Calculated properties

According to Boltzmann equation in r2SCAN, GaLa3O6 (space group Cmc21, no. 36) (temperature: 300) has a mean lattice thermal conductivity in r2SCAN at 300 K of 3.19 W/(m K), a lattice thermal conductivity in its worst direction at 300 K by the Boltzmann equation in r2SCAN of 2.57 W/(m K), a ratio of the best direction's lattice thermal conductivity to the worst's at 300 K by the Boltzmann equation in r2SCAN of 1.55, a mean width of the phonons, as a share of their frequency, at 300 K by the Boltzmann equation in r2SCAN of 2.57 % and a share of the lattice thermal conductivity that is tunnelling between modes at 300 K by the Boltzmann equation in r2SCAN of 11.50 %.
At the Boltzmann equation in r2SCAN level, Ge2O6Pt (space group P-31m, no. 162) (temperature: 300) shows a mean lattice thermal conductivity in r2SCAN at 300 K of 49.7 W/(m K), a lattice thermal conductivity in its worst direction at 300 K by the Boltzmann equation in r2SCAN of 48.84 W/(m K), a ratio of the best direction's lattice thermal conductivity to the worst's at 300 K by the Boltzmann equation in r2SCAN of 1.05, a mean width of the phonons, as a share of their frequency, at 300 K by the Boltzmann equation in r2SCAN of 0.63 % and a share of the lattice thermal conductivity that is tunnelling between modes at 300 K by the Boltzmann equation in r2SCAN of 0.74 %.
According to Boltzmann equation in r2SCAN, AlGaN2 (space group P3m1, no. 156) (temperature: 300) has a mean lattice thermal conductivity in r2SCAN at 300 K of 186.8 W/(m K), a lattice thermal conductivity in its worst direction at 300 K by the Boltzmann equation in r2SCAN of 134.40 W/(m K), a ratio of the best direction's lattice thermal conductivity to the worst's at 300 K by the Boltzmann equation in r2SCAN of 1.58, a mean width of the phonons, as a share of their frequency, at 300 K by the Boltzmann equation in r2SCAN of 0.30 % and a share of the lattice thermal conductivity that is tunnelling between modes at 300 K by the Boltzmann equation in r2SCAN of 0.00 %.
At the Boltzmann equation in r2SCAN level, Ga2GeN4Zn (space group I-42m, no. 121) (temperature: 300) shows a mean lattice thermal conductivity in r2SCAN at 300 K of 85.9 W/(m K), a lattice thermal conductivity in its worst direction at 300 K by the Boltzmann equation in r2SCAN of 84.55 W/(m K), a ratio of the best direction's lattice thermal conductivity to the worst's at 300 K by the Boltzmann equation in r2SCAN of 1.05, a mean width of the phonons, as a share of their frequency, at 300 K by the Boltzmann equation in r2SCAN of 0.39 % and a share of the lattice thermal conductivity that is tunnelling between modes at 300 K by the Boltzmann equation in r2SCAN of 0.22 %.
According to Boltzmann equation in r2SCAN, LaNdO2Te (space group I4mm, no. 107) (temperature: 300) has a mean lattice thermal conductivity in r2SCAN at 300 K of 7.6 W/(m K), a lattice thermal conductivity in its worst direction at 300 K by the Boltzmann equation in r2SCAN of 3.75 W/(m K), a ratio of the best direction's lattice thermal conductivity to the worst's at 300 K by the Boltzmann equation in r2SCAN of 2.54, a mean width of the phonons, as a share of their frequency, at 300 K by the Boltzmann equation in r2SCAN of 1.45 % and a share of the lattice thermal conductivity that is tunnelling between modes at 300 K by the Boltzmann equation in r2SCAN of 1.59 %.
According to Boltzmann equation in r2SCAN, LiLuZnP2 (space group P3m1) (temperature: 300) has a mean lattice thermal conductivity in r2SCAN at 300 K of 6.9 W/(m K), a lattice thermal conductivity in its worst direction at 300 K by the Boltzmann equation in r2SCAN of 6.43 W/(m K), a ratio of the best direction's lattice thermal conductivity to the worst's at 300 K by the Boltzmann equation in r2SCAN of 1.11, a mean width of the phonons, as a share of their frequency, at 300 K by the Boltzmann equation in r2SCAN of 1.71 % and a share of the lattice thermal conductivity that is tunnelling between modes at 300 K by the Boltzmann equation in r2SCAN of 1.33 %.
According to Boltzmann equation in r2SCAN, K2Na2BeP2 (space group C2/m) (temperature: 300) has a mean lattice thermal conductivity in r2SCAN at 300 K of 1.9 W/(m K), a lattice thermal conductivity in its worst direction at 300 K by the Boltzmann equation in r2SCAN of 1.58 W/(m K), a ratio of the best direction's lattice thermal conductivity to the worst's at 300 K by the Boltzmann equation in r2SCAN of 1.40, a mean width of the phonons, as a share of their frequency, at 300 K by the Boltzmann equation in r2SCAN of 3.80 % and a share of the lattice thermal conductivity that is tunnelling between modes at 300 K by the Boltzmann equation in r2SCAN of 9.00 %.
At the Boltzmann equation in r2SCAN level, CaSe (space group P63/mmc, no. 194) (temperature: 300) shows a mean lattice thermal conductivity in r2SCAN at 300 K of 8 W/(m K), a lattice thermal conductivity in its worst direction at 300 K by the Boltzmann equation in r2SCAN of 7.52 W/(m K), a ratio of the best direction's lattice thermal conductivity to the worst's at 300 K by the Boltzmann equation in r2SCAN of 1.18, a mean width of the phonons, as a share of their frequency, at 300 K by the Boltzmann equation in r2SCAN of 1.17 % and a share of the lattice thermal conductivity that is tunnelling between modes at 300 K by the Boltzmann equation in r2SCAN of 1.15 %.
At the Boltzmann equation in r2SCAN level, Tl2Pb2O3 (space group C2/c) (temperature: 300) shows a mean lattice thermal conductivity in r2SCAN at 300 K of 0.85 W/(m K), a lattice thermal conductivity in its worst direction at 300 K by the Boltzmann equation in r2SCAN of 0.56 W/(m K), a ratio of the best direction's lattice thermal conductivity to the worst's at 300 K by the Boltzmann equation in r2SCAN of 2.34, a mean width of the phonons, as a share of their frequency, at 300 K by the Boltzmann equation in r2SCAN of 6.32 % and a share of the lattice thermal conductivity that is tunnelling between modes at 300 K by the Boltzmann equation in r2SCAN of 27.78 %.
At the Boltzmann equation in r2SCAN level, HfO8Sn3 (space group Pmmm, no. 47) (temperature: 300) shows a mean lattice thermal conductivity in r2SCAN at 300 K of 31.7 W/(m K), a lattice thermal conductivity in its worst direction at 300 K by the Boltzmann equation in r2SCAN of 24.80 W/(m K), a ratio of the best direction's lattice thermal conductivity to the worst's at 300 K by the Boltzmann equation in r2SCAN of 1.79, a mean width of the phonons, as a share of their frequency, at 300 K by the Boltzmann equation in r2SCAN of 0.87 % and a share of the lattice thermal conductivity that is tunnelling between modes at 300 K by the Boltzmann equation in r2SCAN of 1.09 %.
At the Boltzmann equation in r2SCAN level, double perovskite GeLa2MgO6 (temperature: 300) shows a mean lattice thermal conductivity in r2SCAN at 300 K of 3 W/(m K), a lattice thermal conductivity in its worst direction at 300 K by the Boltzmann equation in r2SCAN of 2.69 W/(m K), a ratio of the best direction's lattice thermal conductivity to the worst's at 300 K by the Boltzmann equation in r2SCAN of 1.38, a mean width of the phonons, as a share of their frequency, at 300 K by the Boltzmann equation in r2SCAN of 2.86 % and a share of the lattice thermal conductivity that is tunnelling between modes at 300 K by the Boltzmann equation in r2SCAN of 12.67 %.
According to Boltzmann equation in r2SCAN, GeMgN2 (space group I-42d, no. 122) (temperature: 300) has a mean lattice thermal conductivity in r2SCAN at 300 K of 67.3 W/(m K), a lattice thermal conductivity in its worst direction at 300 K by the Boltzmann equation in r2SCAN of 65.56 W/(m K), a ratio of the best direction's lattice thermal conductivity to the worst's at 300 K by the Boltzmann equation in r2SCAN of 1.08, a mean width of the phonons, as a share of their frequency, at 300 K by the Boltzmann equation in r2SCAN of 0.37 % and a share of the lattice thermal conductivity that is tunnelling between modes at 300 K by the Boltzmann equation in r2SCAN of 0.56 %.
At the Boltzmann equation in r2SCAN level, Cs4O7Rb2Ti2 (space group P21/c, no. 14) (temperature: 300) shows a mean lattice thermal conductivity in r2SCAN at 300 K of 0.57 W/(m K), a lattice thermal conductivity in its worst direction at 300 K by the Boltzmann equation in r2SCAN of 0.54 W/(m K), a ratio of the best direction's lattice thermal conductivity to the worst's at 300 K by the Boltzmann equation in r2SCAN of 1.10, a mean width of the phonons, as a share of their frequency, at 300 K by the Boltzmann equation in r2SCAN of 7.36 % and a share of the lattice thermal conductivity that is tunnelling between modes at 300 K by the Boltzmann equation in r2SCAN of 42.07 %.
According to Boltzmann equation in r2SCAN, ClLu (space group P-6m2, no. 187) (temperature: 300) (remark: without scattering by electrons; metallic, and in good metals electrons carry most of the heat; the lattice part leaves out scattering by electrons, so may be too high) has a mean lattice thermal conductivity in r2SCAN at 300 K of 3.3 W/(m K), a lattice thermal conductivity in its worst direction at 300 K by the Boltzmann equation in r2SCAN of 1.75 W/(m K) and a ratio of the best direction's lattice thermal conductivity to the worst's at 300 K by the Boltzmann equation in r2SCAN of 2.30.
According to Boltzmann equation in r2SCAN, C3Ge2Mg6 (space group C2/m, no. 12) (temperature: 300) has a mean lattice thermal conductivity in r2SCAN at 300 K of 6.9 W/(m K), a lattice thermal conductivity in its worst direction at 300 K by the Boltzmann equation in r2SCAN of 2.91 W/(m K), a ratio of the best direction's lattice thermal conductivity to the worst's at 300 K by the Boltzmann equation in r2SCAN of 3.31, a mean width of the phonons, as a share of their frequency, at 300 K by the Boltzmann equation in r2SCAN of 1.51 % and a share of the lattice thermal conductivity that is tunnelling between modes at 300 K by the Boltzmann equation in r2SCAN of 4.11 %.
At the Boltzmann equation in r2SCAN level, pyrite-type RuS2 (space group Pa-3, no. 205) (temperature: 300) shows a mean lattice thermal conductivity in r2SCAN at 300 K of 29.2 W/(m K), a lattice thermal conductivity in its worst direction at 300 K by the Boltzmann equation in r2SCAN of 29.22 W/(m K), a ratio of the best direction's lattice thermal conductivity to the worst's at 300 K by the Boltzmann equation in r2SCAN of 1.00, a mean width of the phonons, as a share of their frequency, at 300 K by the Boltzmann equation in r2SCAN of 0.30 % and a share of the lattice thermal conductivity that is tunnelling between modes at 300 K by the Boltzmann equation in r2SCAN of 1.00 %. In experiments on it, the thermal conductivity is 20 W/(m K) (polycrystal, 300 K).